Computed values

| formula | space group | case | functional | remark | result | measured |
|---|---|---|---|---|---|---|
| CaPd4O8 | #166 | ε_biax = -1.5% in the (0001) plane | LDA | - | volume 13.3 Å³ per atom | - |
| CrSb2 | #34 | +2% strain applied along the [100] axis | r2SCAN+rVV10 | - | net moment 0.00 μB per atom | unstrained CrSb2 (I4/mcm): saturation moment per atom = 0.4 μB (saturation moment) |
| α-Zn3P2 | P42/nmc | +2.4% uniaxial strain along [001], other dimensions held | PBE0@PBE | - | calculated band gap 1.82 eV | unstrained Zn3P2 (P42/nmc): band gap = 1.5 eV (300 K, direct) |
| SrCa3Hf4Sb8 | #166 | - | PBEsol | - | calculated band gap 0.00 eV | - |
| Mg3Hg4Se2Te5 | #160 | +1.6% strain applied along the [0001] axis | PBEsol | - | volume 32.2 Å³ per atom | - |
| CsSrCO3F | #187 | ε_biax = -3% in the (11-20) plane | HSE06 | - | calculated smallest direct gap 6.122 eV; energy relative to the unstrained cell 10.02 meV/atom; mean in-plane stress, positive in tension -2.937 GPa | - |
| Ta2Nb3Hg | #65 | - | vdW-DF-C09 | - | density of states within about 0.2 eV of the Fermi level 0.939 states/eV per atom | - |
| CsCaBiBr6 | #162 | - | HSE06 | - | energy of formation -1.55 eV per atom | - |
| Ba2SrSn2O7 | I4/mmm | - | r2SCAN | - | volume 15.2 Å³ per atom | - |
| Cr2GaC MAX phase | #194 | - | PBEsol | - | reflectance at 589 nm 49.54 %; refractive index at 589 nm 4.029; extinction coefficient at 589 nm 2.578; refractive index at 193 nm 1.587; extinction coefficient at 193 nm 3.260 | - |
| Mg2CdBr6 | #12 | - | TASK | doubtful | hole mass (harmonic mean over directions) 2.904 m_e | - |
| Co12Ag3Pd | #187 | - | TASK | - | density of states within about 0.4 eV of the Fermi level 0.816 states/eV per atom; spin polarisation near the Fermi level -68.86 %; largest spin moment on one atom 1.923 μB | - |
| Mg3Cd2HgSe6 | P3m1 | - | r2SCAN | - | energy of formation -1.02 eV per atom | - |
| La2Mg5Zn3 | C2 | on the lattice of La2Zn3Ag5 | r2SCAN | - | mean distance to the nearest neighbour 2.673 Å; mean distance from the Mg site to its first shell of neighbours 2.722 Å | - |
| BaSnF6 | #225 | ε_biax = +1.6% in the (111) plane | PBEsol | - | volume 23.6 Å³ per atom | - |
| Ga3AlN2As2 | #6 | +2% biaxial strain in (001), no Poisson relaxation | PBEsol | - | calculated band gap 0.00 eV | - |
| ordered Ta0.8Nb0.2Mo | #123 | - | PBEsol | - | density of states within about 0.2 eV of the Fermi level 0.644 states/eV per atom | - |
| CsRbPdSi2 | #156 | - | PBEsol | - | elastic constant C13 2.62 GPa; elastic constant C33 159.7 GPa; elastic constant C44 1.24 GPa; Poisson's ratio (Hill average) 0.321 | - |
| PbGe9 | #119 | ε_biax = -0.5% in the (100) plane | GFN1-xTB (tight binding) | - | volume 25.7 Å³ per atom | - |
| Li9NSe3 | #221 | in the Li9NS3 lattice | HLE16 | - | median energy of the optical transitions 7.534 eV | - |
| KNa2Bi | #59 | - | r2SCAN | - | mean electron mass 0.06 electron masses | - |
| antiperovskite Mn4N | - | - | PBEsol | - | volume 10.0 Å³ per atom | volume = 11.57 Å³/atom (diffraction) |
| Co6IrGe4 | #156 | - | PBEsol | - | volume 12.5 Å³ per atom | - |
| TiNb3Co7Al | R3m | - | r2SCAN | - | calculated band gap 0.00 eV | - |
| Sn3SeTe2 | Pmmn | on the lattice of Ge3SeTe2 | PBEsol | - | mean distance to the nearest neighbour 2.863 Å; mean distance from the Sn site to its 6 nearest neighbours 2.910 Å | - |
| Pb6S2SeTe3 | #47 | - | WC | - | calculated band gap 0.00 eV | - |
| chalcopyrite LiInS2 | #122 | - | r2SCAN | - | energy of formation -1.15 eV per atom | - |
| ε-Cu3Sn | #59 | - | r2SCAN | - | density of states within about 0.2 eV of the Fermi level 0.259 states/eV per atom | - |
| Pd6HfGe4 | #187 | - | PET-OMat-S (machine-learned potential) | - | volume 16.3 Å³ per atom | - |
| BNH2 | #96 | - | LMBJ | - | hole mass (harmonic mean over directions) 5.023 m_e | - |
| NiMnO2F2 | #65 | - | rVV10 | not the ground state | density of states within about 0.2 eV of the Fermi level 0.666 states/eV per atom; spin polarisation near the Fermi level 82.42 %; shear modulus (Hill average) 45.36 GPa; Young's modulus (Hill average) 122.5 GPa; largest spin moment on one atom 3.096 μB; Poisson's ratio (Hill average) 0.351 | - |
| Sn2GeSe6 | #164 | - | HSE06 | - | calculated band gap 0.73 eV | - |